At the PBEsol level, trigonal Ba7GeTa16O48 (P31m, no. 157) shows a K_0 of 83 GPa. As measured, the (11-20) surface of ZnO (P63mc) has an electron affinity of 4.38 eV ((11-20) face). As measured, ZnO (P63mc) has an ionisation energy of 8 eV (approximate). According to DD-RSH-CAM, as a correction to r2SCAN+rVV10, the (11-20) surface of wurtzite ZnO (P63mc) has a DD-RSH-CAM ionization potential of 7.99 eV and a DD-RSH-CAM electron affinity of 4.04 eV. According to r2SCAN, against HSE06's band edges, S vacancy in monoclinic NaSbS2 (C2/c) has a donor ionisation energy (E_C − E_D) of 1.19 eV and a depth ΔE of the deepest defect level from the closer of E_c and E_v of 0.38 eV. According to r2SCAN+rVV10, AgSn2As3 (Cc) has a calculated band-gap energy of 0.0 eV. At the r²SCAN level, tetragonal Al2Ir2Ac (P4/nmm, no. 129) shows a magnetization M of 0.0 Bohr magnetons per atom. According to r²SCAN, monoclinic Mo5C2 (C2/c, no. 15) has a volume per atom of 13 Å³ per atom. At the r²SCAN level, a neutral S vacancy (V_S) in tetragonal ZnHgMg2S4 (I-42m, no. 121) (in the sulfur-rich limit) shows an E_f of 2.7 eV. At the r²SCAN level, hexagonal HfGdB4 (P6/mmm, no. 191) shows a G of 200 GPa and a Young's modulus of 452 GPa. According to HSE06, triclinic Ta2LaSrO3N3 (P1, no. 1) has a calculated smallest direct gap of 2.06 eV and a calculated energy gap including spin-orbit interaction of 2.02 eV. At the PBEsol level, TiCuAl (Imma) shows a G of 84 GPa and a Young's modulus of 209 GPa. At the r²SCAN level, a rhombohedral In2AgLi2(0001) slab (R-3m, no. 166) shows a work function of 2.8 eV. At the r2SCAN+U level, orthorhombic MnLiAsO4 (Pnma, no. 62) shows a ρ of 4.10 g/cm^3 and an energy above the convex hull of competing phases of -5 meV atom⁻¹. At the r²SCAN level, a monoclinic WTi2(001) slab (C2/m, no. 12) shows a non-dissociative H2O adsorption energy with the r2SCAN functional of -1.00 eV. At the r²SCAN level, a dilute Sn solute in Co21Al2B6 (Fm-3m) shows a solution energy of Sn of 0.10 eV, an enthalpy of solution of Sn at saturation of 0.10 eV and a Sn-induced volume change per dopant atom of 5.2 Å^3. At the r²SCAN level, trigonal Zr2ScN3 (P-3m1, no. 164) shows a γ (most stable face and termination) of 1.55 J m-2 and a Φ (lowest-energy face, lowest-energy termination) of 2.02 eV. According to r2SCAN+rVV10, the (001) surface of Hf4In5Al (C2/m) has a work function of 4.4 eV.